DFT results

With GGA-PBE, we obtain for ordered Ga$_{0.5}$Al$_{0.5}$N [R$\bar{3}$m] a volume of 9.1 Å3/atom.
Calculations on sodium carbide (NaC) [Immm] with r²SCAN yield a volume of 17.7 Å3/atom. When it is measured, the volume is 18.05 Å³/atom (diffraction).
Calculations on CoPt [P2/m] with GGA-PBEsol yield a volume of 12.9 Å3/atom. Measurements on CoPt (P4/mmm) find a volume of 13.34 Å³/atom (diffraction).
Calculations on Ta$_2$NbW$_3$C$_5$ [P1] with PET-MAD-S 1.6 (machine-learned potential) yield a volume of 11.3 Å3/atom.
With PET-MAD-S 1.6 (machine-learned potential), we obtain for zircon-type hafnium orthosilicate a volume of 10.8 Å3/atom. In the lab, HfSiO4 (I41/amd) shows a volume of 10.73 Å³/atom (diffraction).
Calculations on β-GaAlO3 [C2/m] with PET-OMat-S (machine-learned potential) yield a volume of 10.2 Å3/atom.
With PET-OMAD-S (machine-learned potential), we obtain for SnZnSi$_2$O$_6$ [C2/c] a volume of 13.4 Å3/atom.
With MACE-MPA-0 (machine-learned potential), we obtain for CoNi$_2$Cu$_2$ [I4/mmm] a volume of 11.4 Å3/atom.
Calculations on ferroelectric LiNbO3 [R3c] with SevenNet-0 (machine-learned potential) yield a volume of 11.1 Å3/atom. In the lab, it shows a volume of 10.62 Å³/atom (300 K, diffraction).
With Tersoff (force field), we obtain for diamond-cubic germanium a volume of 22.6 Å3/atom. In the lab, it shows a volume of 22.63 Å³/atom (298 K, diffraction).
Calculations on TiZnRh$_2$ [P4/mmm] with GGA-PBEsol yield a volume of 13.6 Å3/atom.
With GGA-PBEsol, we obtain for tetragonal perovskite strontium stannate a volume of 13.3 Å3/atom. Experimentally, SrSnO3 (Pnma) has a volume of 13.07 Å³/atom (diffraction).
Calculations on Ba2Sn2HfZr3O12 [Cm] with GGA-PBEsol yield a volume of 14.5 Å3/atom.
Calculations on Mg4CuAu3Sn4 [P-43m] with GGA-PBE yield a volume of 22.3 Å3/atom.
With PET-MAD-S 1.6 (machine-learned potential), we obtain for MnP-type PdGe [Pnma] a volume of 16.2 Å3/atom. Experimentally, PdGe (Pnma) has a volume of 15.75 Å³/atom (diffraction).
With PET-OMat-S+D3(BJ) (machine-learned potential), we obtain for Bi2Te2Se [R-3m] a volume of 31.6 Å3/atom.
With GGA-PBEsol, we obtain for CaMgZn$_2$Sn$_2$Se$_8$ [C2] a volume of 27.8 Å3/atom.
With GGA-PBE, we obtain for ScTaGe$_4$ [F222] a volume of 17.2 Å3/atom.
With PET-OMat-S (machine-learned potential), we obtain for SiGe5C6 [P31m] a volume of 12.3 Å3/atom.
With GGA-PBE, we obtain for NaLaSn$_2$O$_6$ [Amm2] a volume of 13.6 Å3/atom.
Calculations on HfZrTi$_2$Ge$_4$Si$_4$ [C2] with PET-OMAD-S (machine-learned potential) yield a volume of 15.8 Å3/atom.
Calculations on YPt2Si2 [P4/nmm] with PET-MAD-S 1.6 (machine-learned potential) yield a volume of 17.1 Å3/atom.
With PET-OMAD-S (machine-learned potential), we obtain for WC-type MoN [P-6m2] a volume of 9.9 Å3/atom. When MoN (P63mc) is measured, the volume is 10.01 Å³/atom (diffraction).
With GGA-PBE, we obtain for MnAsO4 [Cmcm] a volume of 12.1 Å3/atom. Experiment gives MnAsO4 (P21/c) a volume of 11.89 Å³/atom (293 K, diffraction).